First-principles data

Formula  Symmetry  Case  Theory  Remark  Result  experiment
cupric tungstate (CuWO4)  P-1  ε_biax = -1.5% in the (010) plane  CHGNet 0.3.0+D3(BJ) (machine-learned potential)  -  volume 11.1 A^3/atom  unstrained CuWO4 (P-1): volume = 11.10 Å³/atom (diffraction)
defect chalcopyrite cadmium selenogallate  -  -  r²SCAN  -  volume 26.1 A^3/atom  volume = 25.28 Å³/atom (diffraction)
A15 Nb3Pt  Pm-3n  at 8 GPa  LAK  -  mean density of states in a window of roughly ±0.2 eV centred on E_F 1.186 states/eV per atom  -
lanthanum cobalt oxide La2CoO4  I4/mmm  -  SevenNet-l3i5 (machine-learned potential)  -  volume 13.9 A^3/atom  La2CoO4 (Cmce): volume = 13.50 Å³/atom (diffraction)
KNaNiF4  Fmm2  at 2.5 GPa  r²SCAN  -  highest spin magnetic moment among all atomic sites 1.707 μB  -
thorium phosphide ThP2  P4/nmm  -  GGA-PBEsol  -  mean density of states in a window of roughly ±0.2 eV centred on E_F 0.433 states/eV per atom  -
zirconium ruthenium cobalt germanide ZrRuCo5Ge6  Cmm2  -  GGA-PBE  -  mean density of states in a window of roughly ±0.4 eV centred on E_F 0.737 states/eV per atom  -
rutile vanadium(IV) oxide  -  -  GGA-PBEsol  -  mean density of states in a window of roughly ±0.2 eV centred on E_F 0.503 states/eV per atom; DOS spin polarization near E_F 82.97 %; highest spin magnetic moment among all atomic sites 1.015 μB  -
cubic zirconium oxide  Fm-3m  -  GGA-PBE  doubtful  c11 519.9 GPa; c12 93.85 GPa; Voigt-Reuss-Hill Poisson ratio ν_VRH 0.310; polycrystalline P-wave velocity 7.817 km/s  C11 = 410 GPa (cubic, single crystal, Y2O3-stabilised, 4-20 wt% Y2O3), C12 = 110 GPa (cubic, single crystal, Y2O3-stabilised, 4-20 wt% Y2O3), Poisson's ratio = 0.31 (cubic, 298 K); ZrO2 (phase not stated): longitudinal speed of sound = 7020 m/s (ceramic, sample density 5.70 g/cm3)
InSb3Se2Te4  Pm  -  PET-MAD-S 1.6+D3(BJ) (machine-learned potential)  -  bulk modulus B_0 31 GPa  -
intermetallic Co3Ni4Cu3  P3m1  -  GGA-PBEsol  -  lattice constant a 2.467 Å; lattice constant c 20.22 Å; theoretical density 9.382 g/cm³; mean NN distance 2.439 Å; min. Co–1NN distance 2.396 Å; d_max from Co to its first coordination shell 2.528 Å  -
tin silicide Sn3Si5  P3m1  -  GGA-PBE  -  volume 25.6 A^3/atom  -
magnesium cadmium tungsten oxide Mg2CdWO6  Imm2  -  r²SCAN  -  electron effective mass m* 0.57 m₀  -
magnesium cadmium sulfide Mg3CdS4  P-43m  -  GGA-PBEsol  -  directionally averaged hole effective mass (harmonic mean) 0.578 m₀  -
SnSiGe2  P3m1  -  GGA-PBEsol  -  volume 24.9 A^3/atom  -
Bi2GaInS6  P-6m2  -  MACE-MPA-0 (machine-learned potential)  -  volume 25.2 A^3/atom  -
magnesium aluminium oxide (MgAl2O4)  R3m  -  SCAN  doubtful: it includes the strain energy of another functional's geometry  formation energy -3.32 eV/atom  MgAl2O4 (spinel, Fd-3m): formation enthalpy = -2300.3 kJ/mol (298 K)
hafnium titanium vanadium nitride HfTi4V2N7  R3m  -  r²SCAN  doubtful: it includes the strain energy of another functional's geometry  formation energy -1.68 eV/atom  -
Ta2NbGe3Si3  C2  uniaxially strained by +1.5% along [100]  GGA-PBEsol  -  d_max from Ge to its first coordination shell 2.877 Å; mean transverse strain ε_trans -0.255 %  -
strontium titanium oxide (SrTiO3)  P4mm  P = 1.5 GPa  GGA-PBEsol  -  volume change -0.892 %  -
InRuF4  P-43m  -  r²SCAN  -  net magnetic moment μ 0.58 Bohr magnetons per atom  -
antifluorite dipotassium telluride  -  ε_biax = -0.5% in the (110) plane  PBE0@PBE  -  calculated VBM–CBM gap 3.55 eV  -
hafnium titanium zirconium sulfide HfTiZr2S8  C2/m  -  RPBE  doubtful: it includes the strain energy of another functional's geometry  formation energy -1.42 eV/atom  -
Pt4GeSi3  Pm  uniaxially strained by +1.2% along [100]  GGA-PBEsol  -  mean density of states in a window of roughly ±0.2 eV centred on E_F 0.240 states/eV per atom; strain energy E_s 1.175 meV per atom; longitudinal stress in uniaxial tension (+) or compression (−) 2.042 GPa  -
trizinc diantimonide (Zn3Sb2)  Pn-3m  P = 1.5 GPa  r²SCAN  -  lattice constant a 6.224 Å; theoretical density 6.055 g/cm³; mean NN distance 2.695 Å; avg. NN distance at the Sb site (6 neighbors) 2.695 Å  Zn3Sb2 (phase not stated) at ambient pressure: density = 6.327 g/cm³ (specific gravity)
lanthanum lutetium aluminum oxide LaLuAl2O6  I-42m  -  HSE06@PBE  -  calculated VBM–CBM gap 5.62 eV  -
tungsten tin sulfide WSnS4  P-3m1  -  r²SCAN+D3(BJ)  -  volume 20.1 A^3/atom  -
AuSbS2  P3m1  -  GGA-PBEsol  -  volume 25.2 A^3/atom  -
HfZrN2  P-6m2  -1.6% uniaxial strain along [1-100]  GGA-PBEsol  -  calculated VBM–CBM gap 0.00 eV  -
intermetallic Mo2RuCo  P3m1  -  r²SCAN  -  lattice constant a 2.727 Å; lattice constant c 8.776 Å; theoretical density 10.34 g/cm³; mean NN distance 2.615 Å  -
cadmium nickel oxide CdNi2O4  Fd-3m  in the ferromagnetic phase  r²SCAN  -  mean density of states in a window of roughly ±0.4 eV centred on E_F 0.435 states/eV per atom; DOS spin polarization near E_F 99.94 %; highest spin magnetic moment among all atomic sites 0.956 μB  -
HgSiF6  P4/mmm  -  SevenNet-l3i5 (machine-learned potential)  doubtful: it includes the strain energy of another functional's geometry  formation energy -2.11 eV/atom  -